## rhombohedral RbLi2YCl6 (R-3, #148), fixed RbLi2BiCl6 cell
GGA-PBEsol results
average nearest-neighbor distance ⟨d_NN⟩: 2.635 angstrom
mean Y-site bond distance (CN = 6): 2.625 angstrom

## tetragonal Mn2Au10AlIn (I4/mmm, #139), spin-polarized, FM
AM05 results
N(E) within ~0.4 eV of E_F: 0.441 states/eV per atom
electron spin polarization in an energy window around E_F: -33.09 %
largest local magnetic moment (spin contribution): 4.101 μ_B

## orthorhombic scandium iodide (ScI3) (Cmcm, #63)
HSE06+D3 results
calculated E_g (direct): 2.679 eV
total-energy difference E − E_P63/m: -13.80 meV per atom

## trigonal Ti6O (P-31c, #163)
r2SCAN meta-GGA results
volume per atom: 15.3 A^3/atom
expt.: volume 15.49 Å³/atom (diffraction)